Simulation summary

Compound	Symmetry	System	Method	Computed band gap [eV]	lab value
monoclinic Ge7C(010)	Cm	film thickness 3.8 Å	PBEsol	0.64	-
cubic ordered Zn0.75Hg0.25Te	P-43m	-	SCAN	0.88	-
orthorhombic PbCd4Se5(100)	Imm2	film thickness 4.4 Å	PBE	2.09	-
monoclinic CoNiSe4(110)	P2/m	film thickness 8.7 Å	PBEsol	0.00	-
GeBiGaSe4	-	two-dimensional crystal	r2SCAN	0.74	-
CrB-type MoB(001)	-	film thickness 7.7 Å	WC	0.00	bulk MoB (β, Cmcm): band gap 0 eV (metallic, no gap)
hexagonal GaS	P63mc	two-dimensional crystal, number of layers: 3	HSE06@PBE	2.57	GaS (hexagonal layered, P63/mmc): optical gap 3.02 eV (few layers, film, 2 layers, UV-visible absorption spectroscopy)
tetragonal Li3Ag2(110)	P4/mmm	film thickness 6.7 Å	r2SCAN	0.00	-
wurtzite InP(11-20)	-	film thickness 6.2 Å	GLLB-SC	2.49	InP (P63mc): band gap 1.42 eV (nanostructure, 300 K, photoluminescence)
CaGa2	P63/mmc	(10-10) surface, 3.8 Å film	PBEsol	0.00	-
MgCdZn2Se2S2	Cm	-	PBEsol	1.56	-
tetragonal ordered ZnS0.5Se0.5	P-4m2	-	PBE	1.49	-
Cd2HgZn2S5	R3m	(11-20) surface, 6.0 Å film	PBEsol	1.89	-
rhombohedral LaI3	R-3	-	PBE0	4.28	LaI3 (Cmcm): band gap 3.3 eV
trigonal GaAl2PAs2(11-20)	P3m1	film thickness 7.9 Å	HSE06@PBE	1.79	-
orthorhombic Ge3Si2C(100)	Imm2	film thickness 7.2 Å	PBE+D3	0.00	-